r2SCAN run on trigonal B6AsP5 in No. 156 finished: bulk modulus = 164 GPa
r2SCAN+rVV10 run on CsAc3SbAsTe2 in P2/m finished: bulk modulus = 38 GPa
r2SCAN run on YThN2 in R-3m finished: bulk modulus = 171 GPa
r2SCAN run on monoclinic Rb6V2O7(O2) in No. 4 finished: bulk modulus = 33 GPa
r2SCAN run on tetragonal LiSc5Hf2(AsO4)8 in No. 121 finished: bulk modulus = 157 GPa
r2SCAN run on tetragonal Fe3Rh2Al in No. 123 finished: bulk modulus = 203 GPa
r2SCAN run on Rh3Ir in P63/mmc finished: bulk modulus = 305 GPa
r2SCAN run on Pd2Zn11 in I-43m finished: bulk modulus = 116 GPa
r2SCAN run on CaThC3 in Cmcm finished: bulk modulus = 92 GPa
LDA run on Pt2CuHg2 in Cmmm finished: bulk modulus = 162 GPa
r2SCAN run on rock-salt chromium(III) nitride finished: bulk modulus = 267 GPa [measured: bulk modulus 257 GPa (powder, 300 K, synchrotron X-ray diffraction in a large-volume press)]
r2SCAN run on trigonal Li7Hf14N18 in No. 147 finished: bulk modulus = 158 GPa
r2SCAN run on hexagonal Pt4Cu3 in No. 194 finished: bulk modulus = 225 GPa
r2SCAN run on tetragonal Ta3Fe5Be2 in No. 127 finished: bulk modulus = 161 GPa
r2SCAN run on α-tungstia in No. 129 finished: bulk modulus = 165 GPa [measured: WO3 (P21/c): bulk modulus 27 GPa]
r2SCAN run on orthorhombic BaPdSe2 in No. 63 finished: bulk modulus = 39 GPa